Calculated properties

Crystal & Symmetry & Case & Method & Remark & Result & measured \\
\hline
L10 AlTi & - & -1.5% isotropic strain within the (001) plane & PBEsol & - & N(E) within ~0.2 eV of EF 0.924 states/eV per atom; average vF 3.693 10⁵ m/s; Drude plasma energy ħω_p averaged over directions 5.073 eV; in-plane Drude plasma frequency 5.248 eV; c-axis Drude plasma frequency 4.703 eV; mean ρ0 × λ over crystal directions 8.280 10⁻¹⁶ Ω m² & - \\
zinc-blende AlP & F-43m & - & LDA & - & volume 20.0 A^3/atom & - \\
zinc-blende ZnO & - & +4.5% isotropic strain within the (111) plane & PBEsol & - & E_strained − E_unstrained 34.80 meV atom⁻¹; average of the two in-plane principal stresses (tension taken as positive) 10.38 GPa & - \\
hexagonal BaLiSb & P63/mmc & - & PET-OMAD-S (machine-learned potential) & - & bulk modulus B0 31 GPa & - \\
parascandolaite (MgKF3) & - & at a pressure of 9 GPa & PBEsol+D3(BJ) & - & average electron effective mass 0.51 m_0 & - \\
Ni3Hf2S2 & R-3m & - & PET-OMat-S (machine-learned potential) & - & bulk modulus B0 136 GPa & - \\
rock-salt LiCl & - & +1.5% isotropic strain within the (110) plane & PBEsol & without LO-TO splitting & top zone-centre optical mode 203 1/cm & LiCl (Fm-3m): highest zone-centre phonon 201 cm⁻¹ (film, far-infrared transmission) \\
cubic Zn4Li4PN3 & P-43m & - & LAK & - & computed bandgap energy 0.69 eV & - \\